Ni4Si3Sr2 (I-4m2), on the lattice of Sr2Pt4Si3
functional: PBEsol
spin polarisation in the vicinity of the Fermi level: -9.31 %
maximum atom-resolved spin moment: 0.295 Bohr magnetons

pseudobrookite-type Al2O5Ti
functional: SCAN+rVV10
enthalpy of formation: -3.43 eV atom⁻¹
observed: formation enthalpy = -2607 kJ/mol (298 K)

AlCrGa2Rh4 (P4/mmm)
functional: PBEsol
density of states N(E) averaged over approximately E_F ± 0.4 eV: 0.554 states/eV per atom
maximum atom-resolved spin moment: 2.724 Bohr magnetons

Mg7PbS6Se2 (P3m1)
functional: optB88-vdW
directionally averaged hole effective mass (harmonic mean): 4.342 m₀

Mo3Pt5 (P4/mmm)
functional: PBEsol
density of states N(E) averaged over approximately E_F ± 0.2 eV: 0.723 states/eV per atom
modulus of rigidity (Hill average): 138.3 GPa
Hill Young's modulus E_H: 358.0 GPa
elastic stiffness coefficient c11: 550.3 GPa
elastic stiffness coefficient c12: 109.3 GPa
elastic stiffness coefficient c13: 206.6 GPa

AmBrO, freestanding sheet, +2.25% biaxial strain in its plane
functional: HSE06
valence band maximum below the vacuum level: 6.73 eV

Co7Pt (Fm-3m), +3% biaxial strain in the (001) plane
functional: LDA
magnetization M: 1.47 μB per atom

SbSeU (P4/nmm)
functional: rVV10+SOC
magnetization M: 0.74 μB per atom
observed: saturation moment per atom = 0.56 μB (5 K, spontaneous moment from easy-axis magnetisation)

InSbSe2Te (P3m1)
functional: r2SCAN+D3(BJ)
unit-cell edge length a: 4.066 Å
c-axis length: 9.812 Å
crystal density: 6.173 g/cc
avg. NN distance r_NN: 2.836 Å

Au2MgS4Si (I-42m)
functional: HSE06
calculated minimum direct energy gap: 1.656 eV
directionally averaged hole effective mass (harmonic mean): 0.500 m₀

AsCoO4 (Pnc2)
functional: GW (G₀W₀@HSE06)
calculated band gap: 3.69 eV

Ca2Cl6Mn (R-3)
functional: BEEF-vdW
remark: without LO-TO splitting
highest optical phonon frequency at Γ: 236 cm⁻¹

HfS6SnTi (R3)
functional: rev-vdW-DF2
mean atomic volume: 21.7 Å^3/atom

CoMoRu3Ti3 (P4mm), +2% biaxial strain in the (100) plane
functional: PBEsol
density of states N(E) averaged over approximately E_F ± 0.2 eV: 0.608 states/eV per atom
spin polarisation in the vicinity of the Fermi level: -9.43 %
maximum atom-resolved spin moment: 1.256 Bohr magnetons
energy relative to the unstrained structure: 14.03 meV/atom
average of the two in-plane principal stresses (tension taken as positive): 7.992 GPa

AuMg4PdPt2 (R-3m)
functional: PET-OMat-S (machine-learned potential)
enthalpy of formation: -0.75 eV atom⁻¹

Au6InTi (C2/m)
functional: r2SCAN
enthalpy of formation: -0.24 eV atom⁻¹

NiPdSrZn5 (Imm2)
functional: LDA
remark: doubtful: it includes the strain energy of another functional's geometry
enthalpy of formation: -0.24 eV atom⁻¹

NiSi2TiY2 (P-4m2)
functional: r2SCAN
crystal density: 4.948 g/cc
avg. NN distance r_NN: 2.670 Å
unit-cell edge length a: 3.988 Å
c-axis length: 7.185 Å
average distance from the Ni site to its 8 nearest neighbors: 2.674 Å

K3CeAs2S8 (P21/c), on the lattice of K3CeP2S8
functional: r2SCAN
maximum atom-resolved spin moment: 0.980 Bohr magnetons

AgTa4 (I4/m)
functional: SevenNet-l3i5 (machine-learned potential)
remark: doubtful: it relaxed to a cell whose proportions differ from the given one's by over 8%
elastic stiffness coefficient c44: 52.84 GPa
Poisson's ratio (Voigt–Reuss–Hill average): 0.408
v_L (polycrystal): 3.601 km s⁻¹
transverse sound velocity v_t of the polycrystalline aggregate: 1.418 km s⁻¹
θ_D from elastic constants: 181.4 K

Ag2AuTe2 (C2/m), -1.2% biaxial strain in the (010) plane
functional: r2SCAN
density of states N(E) averaged over approximately E_F ± 0.2 eV: 0.236 states/eV per atom

AgCu2Ni3 (P-3m1)
functional: r2SCAN
magnetization M: 0.25 μB per atom

C40 Si2Ti (P6_222), +1% biaxial strain in the (10-10) plane
functional: LDA
mean atomic volume: 13.8 Å^3/atom
observed: unstrained Si2Ti (Fddd): volume = 14.14 Å³/atom (diffraction)

HgMg3S3Te (R3m), on the lattice of HgCd3S3Te
functional: LAK
calculated band gap: 0.67 eV

Ni7Zn (Fm-3m)
functional: LDA
remark: doubtful
magnetization M: 0.37 μB per atom

As2BiK4Mg4Sb (I4mm)
functional: r2SCAN+SOC
calculated minimum direct energy gap: 1.093 eV

LaNSc2Zn (P4/mmm)
functional: PBEsol
mean atomic volume: 19.5 Å^3/atom

Sr2BiI (R-3m)
functional: r2SCAN
mean atomic volume: 41.3 Å^3/atom

Ba3Mn2O3S4 (P63)
functional: CHGNet 0.3.0 (machine-learned potential)
B_0: 39 GPa

Co9Cr2FeN3 (P-3m1)
functional: HSE06
maximum atom-resolved spin moment: 3.612 Bohr magnetons

Nb2MoSi2 (P4/mbm)
functional: r2SCAN
enthalpy of formation: -0.60 eV atom⁻¹

Al2Ga2NP3 (Cm), -1% biaxial strain in the (100) plane
functional: GFN1-xTB (tight binding)
energy relative to the unstrained structure: 1.991 meV/atom
average of the two in-plane principal stresses (tension taken as positive): -1.669 GPa